Calculated properties

Crystal & Space group & Case & Method & Remark & Result & experiment \\
\hline
ZnAl$_{2}$P$_{2}$S & Cmc2$_{1}$, No. 36 & - & HSEsol & - & formation energy per atom -0.76 eV per atom & - \\
Ag5Cu2I8 & P-42m & (110) surface & DFT-r2SCAN & - & surface energy σ 0.13 J/m2 & - \\
Sn2GeO6 & P21/c & - & the study of doping limits (r²SCAN+rVV10, against HSE06's band edges) & - & p-type Fermi level limit above E$_{v}$ 1.11 eV; n-type Fermi-level limit below E$_{C}$ -1.98 eV & - \\
In18RuMoReO36 & P3 & - & DFT-r2SCAN & the magnetic order is undecided & total magnetic moment per atom 0.05 μ_B/atom & - \\
Nb$_{3}$Rh & P4/mmm, No. 123 & - & DFT-r2SCAN & - & total magnetic moment per atom 0.00 μ_B/atom & - \\
Cu$_{2}$ZnSiSe$_{4}$ (copper zinc silicon selenide) & Pna2$_{1}$, No. 33 & - & DFT-HSE06 & - & theoretical VBM–CBM gap 2.01 eV & Cu2ZnSiSe4 (wurtz-stannite, Pmn21): band gap 2.2 eV (indirect, E parallel to c, extrapolated to 0 K) \\
BiRhO$_{3}$ & R-3, No. 148 & - & DFT-HSE06 & - & theoretical VBM–CBM gap 2.57 eV & BiRhO3 (Pnma): band gap 1.3 eV (powder, diffuse reflectance) \\
Ac5Ni2Pd2In & P4/mbm & - & DFT-r2SCAN & - & density ρ 9.44 g/cm^3; E$_{coh}$ 4.24 eV per atom; total DOS at the Fermi energy 0.56 per eV per atom & - \\